DFT results

Task: estimate the DFT (PBE) result for a (110)-oriented surface of LaPtGe in I41md, #109 (slab thickness = 7.6 Å).
Answer: surface energy 0.97 J/m²

Task: estimate the PBE0 result for a neutral As monovacancy (V_As) in B2AsSb in R3m, #160 (simulation box of 28 atoms).
Answer: calculated energy gap between occupied and unoccupied states 0.000 eV, net spin magnetization integrated over the cell 1 Bohr magnetons and maximum site-projected spin moment 0.227 Bohr magnetons

Q: What does optB88-vdW give for a sheet of ordered In0.5Ga0.5S in P63mc, #186 (2-layer slab) (remark: doubtful)?
A: The EA is 4.85 eV.

Task: estimate the WC result for a (001)-oriented surface of naquite (FeSi) (slab thickness = 11.1 Å).
Answer: net magnetization 0.29 Bohr magnetons per atom

Task: estimate the SevenNet-l3i5 (machine-learned potential) result for ReNi2In in Fm-3m, #225.
Answer: average volume per atom 14.1 A^3/atom

Task: estimate the DFT (PBEsol) result for BaSrCaReS6 in I-4, #82.
Answer: average volume per atom 23.3 A^3/atom

Task: estimate the r2SCAN meta-GGA result for Cl substituting for S (Cl_S) (site 1 of 5) in Cd4Hg2S5Se in Cm, #8 (1-in-15 replacement) (remark: doubtful: it includes the strain energy of another functional's geometry).
Answer: substitution energy 0.24 eV

Task: estimate the PET-MAD-S 1.6 (machine-learned potential) result for ordered Al0.25In0.75As in P-43m, #215.
Answer: enthalpy of formation -0.43 eV atom⁻¹

Task: estimate the PBE+D3(BJ) result for BiSb3Se2Te4 in Cm, #8.
Answer: G_H 23.62 GPa and modulus of elasticity (Hill average) 58.72 GPa

Task: estimate the DFT (PBEsol) result for Hf substituting for Y (site 3 of 3) in Y3Sc2InN6 in P3m1 (1 in 9).
Answer: substitution energy -0.71 eV

Task: estimate the HSEsol result for a neutral Si vacancy (site 6 of 7) in GeSi11 in Pmm2 (24-atom cell) (remark: doubtful).
Answer: net spin magnetization integrated over the cell 0.499 Bohr magnetons and maximum site-projected spin moment 0.080 Bohr magnetons

Q: What does r2SCAN meta-GGA give for a (001)-oriented surface of HfTa2Si6 in C222, #21 (slab thickness = 19.9 Å)?
A: The average nearest-neighbor distance is 2.583 Å, the film thickness (nucleus to nucleus) is 17.86 Å and the shortest interatomic distance d_min is 2.549 Å.

Q: What does PBE0@PBE give for a sheet of alpha-GeSe in Pnma (3 layers)?
A: The valence band maximum below the vacuum level is 5.15 eV.
Measurements on GeSe (orthorhombic layered, Pnma) find an ionisation energy of 5.48 eV (XPS).

Q: What does DFT (PBEsol) give for ordered Al0.5Ga0.5P in P-4m2, #115?
A: The G_H is 49.11 GPa, the modulus of elasticity (Hill average) is 123.7 GPa, the Γ-point frequency of the computational cell's topmost phonon branch is 433.8 cm^-1, the mixing enthalpy with respect to F-43m GaP and F-43m AlP is 4.204 meV per atom, the transverse sound velocity v_t of the polycrystalline aggregate is 3.890 km/s and the Debye temperature (elastic) is 471.9 K.

Q: What does DFT-LDA give for a (001)-oriented surface of C54-TiSi2 (slab thickness = 6.3 Å)?
A: The N(E) within ~0.2 eV of E_F is 0.869 states/eV per atom.

Q: What does r2SCAN meta-GGA give for a (100)-oriented surface of VWN2 in Imm2, #44 (slab thickness = 8.5 Å)?
A: The workfunction is 4.60 eV.

Q: What does DFT (PBEsol) give for In substituting for Sb in rhombohedral Sb in R-3m (1 in 32)?
A: The N(E) within ~0.4 eV of E_F is 0.247 states/eV per atom.

Task: estimate the DFT (PBEsol) result for Ni8Ag2Cu2Sn3Sb in I4/mmm, #139.
Answer: N(E) within ~0.4 eV of E_F 0.542 states/eV per atom and mixing enthalpy with respect to P4/mmm Ni4AgCuSn2 and P4/mmm Ni4AgCuSb2 -9.104 meV per atom

Q: What does PBE+D3(BJ) give for a sheet of WMoS4 in C2/m (2 layers)?
A: The average nearest-neighbor distance is 2.403 Å, the separation of the outermost nuclei along the surface normal is 9.217 Å and the average spacing between adjacent layers is 6.075 Å.

Q: What does SCAN give for a neutral Si vacancy in NiSi2 in Fm-3m (24-atom cell)?
A: The N(E) within ~0.4 eV of E_F is 0.243 states/eV per atom.

Task: estimate the MACE-MPA-0+D3(BJ) (machine-learned potential) result for SnPtS4 in P2/m, #10.
Answer: K_0 51 GPa

Task: estimate the DFT (PBE) result for a (110)-oriented surface of zincblende AlP in F-43m, #216 (slab thickness = 7.7 Å).
Answer: surface energy 0.89 J/m²

Q: What does WC give for the (10-10) surface of wurtzite ZnS in P63mc (13.3 Å film) (remark: doubtful: it includes the strain energy of another functional's geometry)?
A: The surface energy is 0.54 J/m².

Task: estimate the r2SCAN meta-GGA result for a (010)-oriented surface of TiMo in Cmmm, #65 (slab thickness = 21.0 Å).
Answer: calculated band gap 0.00 eV

Q: What does optB88-vdW give for a sheet of ordered GaTe0.5Se0.5 in P63mc, #186 (3-layer slab) (remark: doubtful)?
A: The valence band maximum below the vacuum level is 4.73 eV.

Task: estimate the DFT-LDA result for hcp La.
Answer: N(E) within ~0.2 eV of E_F 1.860 states/eV per atom and ⟨v_F⟩ 3.532 10⁵ m/s

Q: What does DFT-LDA give for a (001)-oriented surface of Cd3SSe2 in Immm, #71 (slab thickness = 17.7 Å)?
A: The workfunction is 5.30 eV.

Q: What does DFT-LDA give for a sheet of β-HfNI (1 layer thick)?
A: The calculated band gap is 0.89 eV.

Q: What does DFT (PBE) give for a (010)-oriented surface of ordered Ga0.8Al0.2As in Cm, #8 (slab thickness = 6.1 Å)?
A: The average nearest-neighbor distance is 2.482 Å, the film thickness (nucleus to nucleus) is 4.561 Å and the shortest interatomic distance d_min is 2.458 Å.

Task: estimate the DFT (PBE) result for a (10-10)-oriented surface of MoCrC2 in P-3m1, #164 (slab thickness = 7.3 Å) (remark: doubtful).
Answer: N(E) within ~0.2 eV of E_F 0.532 states/eV per atom

Task: estimate the WC result for a (001)-oriented surface of rocksalt NbC in Fm-3m, #225 (slab thickness = 11.2 Å).
Answer: N(E) within ~0.2 eV of E_F 0.365 states/eV per atom

Q: What does HSE06 hybrid DFT give for a (11-20)-oriented surface of ordered HgS0.5Se0.5 in P3m1, #156 (slab thickness = 6.4 Å)?
A: The valence band maximum below the vacuum level is 6.19 eV.